SrPtZn (P-6m2) by mBEEF => mean atomic volume 24.1 A^3/atom
beryllium fluoride (BeF2) (I-42d) by B1WC => mean atomic volume 13.3 A^3/atom [experimental value: BeF2 (P6222): volume = 12.43 Å³/atom (diffraction)]